Calculated properties

tetragonal Ni5Pd4 intermetallic (No. 139) / r²SCAN / calculated electronic band gap: 0.00 eV
orthorhombic FeO (iron oxide) (No. 40) / r²SCAN+U / atomic volume: 11.8 A^3/atom; vs observed: FeO (R-3m): volume = 10.05 Å³/atom (10 K, diffraction)
tetragonal Cu2CoSe3 (copper cobalt selenide) (No. 139) / r²SCAN+rVV10 / atomic volume: 17.6 A^3/atom
orthorhombic In2O (indium oxide) (No. 66) / r²SCAN / ρ: 6.04 g/cm^3 / crystal binding energy relative to isolated atoms: 3.51 eV/atom / D(EF): 0.06 per eV per atom; vs observed: In2O (phase not stated): density = 6.99 g/cm³
monoclinic ScWCu2C (scandium tungsten copper carbide) (No. 12) / r²SCAN / ρ: 9.31 g/cm^3 / ΔE vs. competing phases: 59 meV/atom / crystal binding energy relative to isolated atoms: 5.72 eV/atom / D(EF): 0.30 per eV per atom
TiGe2N4 (Imma) / r²SCAN / formation energy: -0.52 eV/atom
monoclinic Al2GeO5 (No. 15) / r²SCAN / atomic volume: 9.0 A^3/atom
orthorhombic Hf2TaC2N (No. 71) / r²SCAN / net magnetic moment μ: 0.00 μ_B/atom
LaIn3O6 (P21/c) / r²SCAN / net magnetic moment μ: 0.00 μ_B/atom
tetragonal MnS2 (manganese sulfide) (No. 137), double counting: fixed, bands: r2scan, kelvin: 300 / r²SCAN+DMFT at 300 K with a fixed double counting, paramagnetic / band gap of the paramagnetic state from DMFT: 0.0 eV / largest long-time local moment (z component, paramagnetic DMFT): 1.38 μ_B / highest DMFT-calculated instantaneous local moment along the quantization axis: 2.50 μ_B; vs observed: MnS2 (Pa-3): band gap = 2.0 eV (approximate value quoted from Zhou et al.)
tetragonal MgBeTe2 (magnesium beryllium telluride) (No. 122) / HSE06 / IR intensity of the strongest mode (HSE06): 422 km/mol per formula unit / volume-normalized sum of all IR mode intensities calculated with HSE06: 12.93 km/mol per Å³ / fraction of the total IR intensity in the strongest line (HSE06): 30 % / HSE06 maximum zone-center phonon frequency without the non-analytical term correction: 461 cm-1
monoclinic MoB2O6 (No. 5) / r²SCAN / ρ: 3.65 g/cm^3 / ΔE vs. competing phases: 71 meV/atom / crystal binding energy relative to isolated atoms: 6.16 eV/atom
orthorhombic KFeO2 (potassium iron oxide) (No. 33), (110)-oriented surface / r²SCAN+U / specific surface energy: 0.89 J m⁻²
orthorhombic Li4MoO4 (lithium molybdenum oxide) (No. 63) / r²SCAN / net magnetic moment μ: 0.00 μ_B/atom
monoclinic SrNiC (strontium nickel carbide) (No. 12) / r²SCAN / maximum magnetic moment on an individual atom: 0.37 μ_B / magnetic polarization J: 0.00 T / magnitude of the spin polarisation P at the Fermi energy: 0.00 % / E(lowest non-FM order) − E(FM): -5 meV per magnetic atom
tetragonal HfFe4Ge2 (hafnium iron germanide) (No. 136) / r²SCAN / ρ: 9.30 g/cm^3 / ΔE vs. competing phases: 97 meV/atom / crystal binding energy relative to isolated atoms: 4.87 eV/atom / D(EF): 0.62 per eV per atom